formula; symmetry; system; theory; remark; result; measured
C7H9NO2Se; P1; uniaxial strain ∥ [001]: +2.4%; HSEsol; -; computed smallest direct gap 5.166 eV; -
Pb2ZnF6; I4/mmm; fixed Ba2ZnF6 cell; hybrid DFT (HSE06); -; "computed smallest direct gap 5.826 eV; median energy of the optical transitions 9.479 eV"; -
NaInSnTe4; I-4; -; ωB97X; -; computed smallest direct gap 5.991 eV; -
Mg4S2SeTe; P3m1; under biaxial strain of +2% in the (0001) plane, other dimensions fixed; AM05; -; computed smallest direct gap 1.524 eV; -
C22H10Cl4N2; P-1; at a pressure of 1.5 GPa; r2SCAN+D3(BJ); -; computed smallest direct gap 1.445 eV; -
aluminum nitride; -; under +1.5% shear between [1-100] and [11-20]; HSEsol; -; "computed smallest direct gap 5.574 eV; hole mass (harmonic mean over directions) 0.669 m_e"; unstrained AlN (wurtzite, P63mc): band gap = 6.2 eV (298 K)
Mg2CdSe2Te; Cmc21; -; PBE0; -; computed smallest direct gap 3.435 eV; -
ZnSc4As4S; R3m; -; hybrid DFT (HSE06); -; computed smallest direct gap 2.038 eV; -
Ba2HfOS3; Immm; under biaxial strain of +1% in the (001) plane, other dimensions fixed; evGW0@r2SCAN; -; computed smallest direct gap 3.271 eV; -
Na3AuTe2; I4132; -; DFT (PBEsol); -; computed smallest direct gap 2.096 eV; -
Pb3CdSe4; P4/mmm; -; hybrid DFT (HSE06); -; computed smallest direct gap 0.726 eV; -
YAlCu2O2Se2; P4mm; -; hybrid DFT (HSE06); doubtful; computed smallest direct gap 0.868 eV; -
C16H20S2; P-1; -; r2SCAN+D3(BJ)-ATM; -; computed smallest direct gap 2.701 eV; -
copper niobium sulfide; I-42m; fixed Cu3NbSe4 cell; M05-2X; -; computed smallest direct gap 4.480 eV; -
MgBeCd2Te4; P3m1; on the lattice of MgBeZn2Te4; r2SCAN0; -; computed smallest direct gap 3.349 eV; -
SrScAgTe3; Cmcm; -; hybrid DFT (HSE06); -; computed smallest direct gap 1.364 eV; -
BeHgZn2Se4; R3m; -; CAM-B3LYP; -; computed smallest direct gap 4.386 eV; -
SnSeO; P31; ε_biax = +1% in the (0001) plane; WC; -; computed smallest direct gap 1.259 eV; -
C14H18Au2Cl4N2; C2/m; +1.5% biaxial strain in the (001) plane; DD-RSH-CAM; -; computed smallest direct gap 4.191 eV; -
YSc4GaN6; P2/m; -; mBJ; -; computed smallest direct gap 1.308 eV; -
SnGeSeTe; R3m; +3% strain along the [0001] axis, no transverse cell relaxation; rVV10; -; computed smallest direct gap 0.546 eV; -
RbK2Cu3P2; R-3m; uniaxial strain ∥ [11-20]: +0.75%; PBE0; -; "computed smallest direct gap 2.814 eV; energy relative to the unstrained cell 0.111 meV/atom; uniaxial stress, positive in tension 0.194 GPa"; -
lithium hydrogen selenide; P-1; fixed InHSe cell; HSE06+D3(BJ); -; computed smallest direct gap 2.511 eV; -
C6H4F8N2O6; P-1; -; DFT (LDA); -; computed smallest direct gap 4.247 eV; -
InGaAl8As4P6; Pm; -; r2SCAN50; -; computed smallest direct gap 4.234 eV; -
RbInS2; R-3m; -; r2SCANh; -; computed smallest direct gap 3.175 eV; -
AgAuAl2O4; C2; -; r2SCAN+rVV10; -; computed smallest direct gap 2.019 eV; -
BaPb2Te3; P-3m1; ε_biax = +0.5% in the (0001) plane; GW (G0W0@HSE06); -; "computed smallest direct gap 1.960 eV; median energy of the optical transitions 3.589 eV"; -
β-gallium(III) selenide; Cc; -; HSEsol; -; computed smallest direct gap 1.999 eV; band gap = 2.28 eV (optical absorption edge)
Cs2CuAuCl2Br4; I4/mmm; uniaxial strain ∥ [100]: -2%; TASK; -; computed smallest direct gap 0.678 eV; -
SrLa2HfO6; R-3; -; DFT (PBEsol); -; computed smallest direct gap 4.300 eV; -
C8H6N2O2S4; P-1; at a pressure of 0.5 GPa; HSE06+D3; -; computed smallest direct gap 1.967 eV; -